Calculations on KZnAs (space group P-6m2) with DFT (PBE) yield a volume per atom of 27.5 Å³ per atom. As measured, KZnAs (P63/mmc) has a volume of 26.43 Å³/atom (diffraction).
With r2SCAN meta-GGA, we obtain for YNiPt₂ (space group R3̄m) a calculated band gap of 0.00 eV.
Calculations on hexagonal MnFeP (space group P-62m) with DFT (PBE) yield a magnetic moment per atom of 1.38 μB/atom.
Calculations on Ba₂Fe₃O₆Te (space group Fmm2) with r2SCAN meta-GGA yield a crystallographic density Dx of 4.39 g/cm3, a decomposition energy (negative if stable) of 19 meV atom⁻¹ and an E_coh of 5.18 eV atom⁻¹.
With PET-MAD, by classical dynamics at 300 K, we obtain for Lu₆Ni₉Zn₁₄ (space group Fm3̄m) (temperature: 800) a linear expansion coefficient α at 300 K from uMLIP molecular dynamics of 16.8 10⁻⁶/K.
Calculations on Li2Mn2(SO4)3 (space group I-4) with r2SCAN+U yield a crystallographic density Dx of 2.54 g/cm3 and a decomposition energy (negative if stable) of 56 meV atom⁻¹.
Calculations on Pb₂InCl₅ (space group Amm2) with HSEsol yield a calculated lowest direct bandgap of 2.83 eV, a crystallographic density Dx of 5.01 g/cm3 and a decomposition energy (negative if stable) of 75 meV atom⁻¹.
Calculations on Rb₂CuVS₄ (space group Fddd) with DFT (PBE) yield a crystallographic density Dx of 3.07 g/cm3 and an E_coh of 3.89 eV atom⁻¹.
Calculations on TiBeGe (space group P4/nmm) with r2SCAN meta-GGA yield a volume per atom of 13.3 Å³ per atom.
Calculations on Hf4NiAl2 (space group Cmmm) with r2SCAN meta-GGA yield a formation energy from the elements of -0.36 eV atom⁻¹.
Calculations on KCaMnO₄ (space group Fdd2) with r2SCAN meta-GGA yield a volume per atom of 15.0 Å³ per atom.
Calculations on HoAgF₄ (space group I4₁/amd) with r2SCAN meta-GGA yield a crystallographic density Dx of 6.93 g/cm3 and a decomposition energy (negative if stable) of 47 meV atom⁻¹.
With HSE06 hybrid DFT, we obtain for CrBr₃ (chromium(III) bromide) (space group R3̄) a calculated lowest direct bandgap of 3.13 eV. When it is measured, the optical gap is 1.48 eV (1.6 K, photoluminescence).
Calculations on CoPd₂Te₄ (space group C2/m) (double counting: fixed, kelvin: 600) with PBEsol+DMFT at 600 K with a fixed double counting yield a share of the density of states projected onto magnetic ions at the poorer gap edge in dynamical mean-field theory (0 if there is no gap or a wide band sets it) of 0.0 %.
Calculations on BPH3F5 (space group R3) with r2SCAN+D4 yield a magnetic moment per atom of 0.00 μB/atom.
With r2SCAN+U, we obtain for Ba₃NiO₄ (space group I4/mmm) a volume per atom of 19.2 Å³ per atom.
With r2SCAN meta-GGA, we obtain for Ti(SeO₃)₂ (space group P2₁/c) a formation energy from the elements of -1.63 eV atom⁻¹.
Calculations on MgCoTe₂ (space group I4̄2d) (transition: Néel) with r2SCAN+rVV10 fit to orders yield a paramagnetic Curie temperature θp by total-energy mapping of magnetic orders of -491 K, a magnon band width W_mag (fit to spin configurations) of 69 meV and a magnon velocity from energy mapping of 32.1 km s⁻¹.
Calculations on Na₂Li₃AuS₃ (space group Aem2) with r2SCAN meta-GGA yield an electronic part of the relative permittivity at the r²SCAN level of 4.18.
Calculations on LiCoO₂ (lithium cobaltate) (space group C2) with r2SCAN meta-GGA yield a volume per atom of 8.0 Å³ per atom. Experimentally, LiCoO2 (R-3m) has a volume of 8.04 Å³/atom (298 K, diffraction).
Calculations on NaAg₃TiS₄ (space group P4̄3m) with r2SCANh yield a calculated band gap of 2.42 eV.
With DFT (PBE), we obtain for Li₃AlP₂ (space group Ibam) a volume per atom of 16.6 Å³ per atom.
With r2SCAN meta-GGA, we obtain for Sc₃TcC₄ (space group Immm) a formation energy from the elements of -0.57 eV atom⁻¹.
Calculations on Na₂Pd₃H₉ (space group P3̄m1) with r2SCAN meta-GGA yield a formation energy from the elements of -0.18 eV atom⁻¹.
With r2SCAN meta-GGA, we obtain for FeSbSe (space group P21/c) a formation energy from the elements of -0.14 eV atom⁻¹.
Calculations on LaZnSb₂ (space group P4/nmm) with r2SCAN+rVV10 yield a crystallographic density Dx of 7.12 g/cm3, a decomposition energy (negative if stable) of 66 meV atom⁻¹, an E_coh of 3.64 eV atom⁻¹ and an electronic density of states at the Fermi level N(EF) of 0.36 per eV per atom.
With r2SCAN+rVV10, we obtain for Mn₃FeCrS₅ (space group C222₁) a magnetic moment per atom of 0.00 μB/atom.
Calculations on Sr₁₃Ni₈O₁₆(PO₄)₈ (space group C2/m) with r2SCAN+U yield a volume per atom of 12.7 Å³ per atom.
With r2SCAN+U, we obtain for NaNiF4 (space group Cmc21) a calculated lowest direct bandgap of 0.88 eV.
With r2SCAN meta-GGA, we obtain for Ba₂FePtO₆ (space group R3̄m) a largest local moment of 3.79 μB, a volume magnetization μ0M of 0.00 T and a FM stabilisation energy against the most favourable competing order of -4 meV per magnetic atom.
Calculations on Hf3RhIr2Bi3 (space group P3m1) with r2SCAN+rVV10 yield a formation energy from the elements of -0.71 eV atom⁻¹.
Calculations on Li₅GaS₄ (space group P2₁/m) with r2SCAN meta-GGA yield a formation energy from the elements of -1.37 eV atom⁻¹.